crystal & symmetry & observed & theory & volume [Å³ per atom] \\
\hline
zinc-blende BeSe & - & - & r²SCAN+rVV10 & 17 \\
orthorhombic CsTa14W2Si16N40 & Amm2 & - & DFT-r2SCAN & 13 \\
monoclinic Zr4N3 & C2/m & - & DFT-r2SCAN & 14 \\
orthorhombic Ga3AsS3 & Pmn21 & - & DFT-r2SCAN & 23 \\
cubic Pb2Y2O7 & Fd-3m & - & DFT-r2SCAN & 14 \\
Ba2RuH6 & Fm-3m & - & r²SCAN+rVV10 & 14 \\
Zn11Fe6Ti6O32 & R32 & - & r²SCAN+U & 11 \\
tetragonal Ti29N35 & I4/m & - & DFT-r2SCAN & 10 \\
LaIrS3 & Pnma & - & DFT-r2SCAN & 20 \\
InAlN2 & P1 & - & r²SCAN+rVV10 & 13 \\
hexagonal AgB3O5 & P-62c & - & DFT-r2SCAN & 13 \\
triclinic MnFeVSb2(PO4)6 & P1 & - & r²SCAN+U & 13 \\
triclinic (C6H8ON5)(NO3) & P-1 & volume = 9.16 Å³/atom (150 K, diffraction) & r²SCAN+rVV10 & 9 \\
rhombohedral ordered Ga1.5Al0.5O3 & R3 & - & DFT-r2SCAN & 9 \\
orthorhombic Ta11Pd20Hg8 & Imm2 & - & r²SCAN+rVV10 & 17 \\
Sr5Mg24Si18 & Cmmm & - & DFT (LDA) & 21 \\